First-principles data

Crystal  Symmetry  System  Method  Remark  Result  measured
NaCl-type barium monosulfide  -  external pressure of 1.5 GPa  PBEsol0  -  calculated band gap 3.64 eV  BaS (Fm-3m) at ambient pressure: band gap = 4.0 eV
zinc-blende gallium monoarsenide  F-43m, no. 216  +2.4% [110] uniaxial strain, lateral dimensions fixed  GGA-PBEsol  -  avg. NN distance rNN 2.474 Å; shortest bond length from As to its first coordination sphere 2.474 Å; largest As–ligand distance in the first coordination shell 2.493 Å  -
zirconium monosulfide  P4/nmm, no. 129  +4.5% shear, axes [100] and [001]  DFT-LDA  doubtful  avg. Fermi velocity vF 5.069 10⁵ m/s  -
delta-titanium(II) hydride  -  external pressure of 3 GPa  r²SCAN  -  calculated band gap 0.00 eV  TiH2 (Fm-3m) at ambient pressure: band gap = 0 eV (metallic, no gap)
PtAgCu2  I-4m2, no. 119  -  GGA-PBEsol  -  K0 179 GPa  -
smithsonite (zinc(II) carbonate)  R-3c, no. 167  -  GGA-PBEsol  -  lowest optical phonon frequency at Γ (imaginary shown as negative) 150.5 cm⁻¹; relative permittivity εr (electronic contribution, averaged over directions) 3.486; orientation-averaged phonon thermal conductivity at 300 K 5.194 W/(m·K); 300 K lattice thermal conductivity (LTC) transverse to the c axis 5.136 W/(m·K); lattice thermal conductivity parallel to c (300 K) 5.310 W/(m·K); average κL at 300 K (isotopically pure) 5.268 W/(m·K)  thermal conductivity = 3.31 W/(m K) (polycrystal, 99% dense, 308 K, measured on a machined disk), thermal conductivity = 3.47 W/(m K) (polycrystal, 308 K, Birch-type apparatus on machined disks)
LaAuSn  P6_3mc, no. 186  -  r²SCAN  -  heat of formation -0.96 eV atom⁻¹  -
ZrNbC2  P4/mmm, no. 123  periodic 1/1 multilayer  DFT-LDA  -  (ρλ)_c 9.334 10⁻¹⁶ Ω m²  -
hcp rhenium  -  (0001)-plane biaxial strain: +2.4%  GGA-PBE  -  near-Fermi-level density of states (DOS, window half-width ≈ 0.2 eV) 0.950 states/eV per atom; E(ε) − E(0) 35.70 meV atom⁻¹; ⟨σ∥⟩ (tension positive) 14.98 GPa  -
TiSiC2  P-4m2, no. 115  (110)-plane biaxial strain: -2%  GGA-PBEsol  -  K0 199 GPa  -
WRhCo2  P4/mmm, no. 123  -  GGA-PBEsol  -  mass density 13.81 g/cc; avg. NN distance rNN 2.570 Å; lattice constant a 3.683 Å; lattice constant c 3.587 Å; average W-site bond length (12 nearest neighbors) 2.581 Å  -
HfNbN2  P-6m2  -  r²SCAN  -  near-Fermi-level density of states (DOS, window half-width ≈ 0.2 eV) 0.332 states/eV per atom; avg. Fermi velocity vF 4.656 10⁵ m/s; Voigt–Reuss–Hill shear modulus 174.5 GPa; modulus of elasticity (Hill average) 438.5 GPa; C11 561.0 GPa; C12 186.4 GPa  -
zinc-blende boron monophosphide  -  -  PBE0  -  calculated band gap 2.75 eV  band gap = 2.0 eV (zinc blende)
cubic boron monoarsenide  F-43m, no. 216  uniaxially strained by -2.25% along [110]  GFN1-xTB (tight binding)  -  E(ε) − E(0) 6.854 meV atom⁻¹; uniaxial tensile stress (negative in compression) -7.644 GPa  -
B3 aluminium arsenide  -  -  GW (G₀W₀@PBE)  -  calculated band gap 1.98 eV  band gap = 2.2 eV (298 K)
Ca3Pb  Pm-3m  -  GGA-PBEsol  -  Voigt–Reuss–Hill shear modulus 25.60 GPa; modulus of elasticity (Hill average) 59.36 GPa; ω_max(Γ) of the simulation cell 215.6 cm⁻¹; Poisson's ratio νH in the Hill approximation 0.160; polycrystalline longitudinal sound velocity 3.805 km/s; polycrystalline shear wave velocity 2.422 km/s  -